First-principles data

We ran r²SCAN on O6PbSb2Sn (R3) and found that its cell volume per atom is 18.9 A^3/atom.

We ran MACE-MPA-0 (machine-learned potential) on Mg6NbPb3V2 (C2/m) and found that its cell volume per atom is 21.2 A^3/atom.

We ran rVV10 on ordered LaSe0.25S0.75At (Cm) and found that its cell volume per atom is 37.4 A^3/atom.

When Ca6S5Se (C2/m) is calculated with vdW-DF3-opt2, the cell volume per atom is 23.1 A^3/atom.

When ordered LaTa0.5Nb1.5Co2 (C222) is calculated with HSEsol+SOC, the cell volume per atom is 18.2 A^3/atom.

We ran optB88-vdW on Pb2CdSnTe4 (P4mm) (-1.6% biaxial strain in the (110) plane) and found that its cell volume per atom is 33.3 A^3/atom.

When Sc2MnNiAu8 (I4/mmm) is calculated with r²SCAN, the cell volume per atom is 17.3 A^3/atom.

When wurtzite MgTe (external pressure of 3 GPa) is calculated with HSE, the cell volume per atom is 31.4 A^3/atom. As measured, MgTe (P63mc) at ambient pressure has a volume of 32.42 Å³/atom (diffraction).

We ran r2SCAN+SOC on AgCuLa4Mg6 (Fmm2) and found that its cell volume per atom is 26.6 A^3/atom.

When PdPtSr2 (R3m) is calculated with MS0, the cell volume per atom is 33.4 A^3/atom.

When InLiPdRu (F-43m) is calculated with HISS+SOC, the cell volume per atom is 15.0 A^3/atom.

When BeTe (F-43m) is calculated with LDA, the cell volume per atom is 21.6 A^3/atom.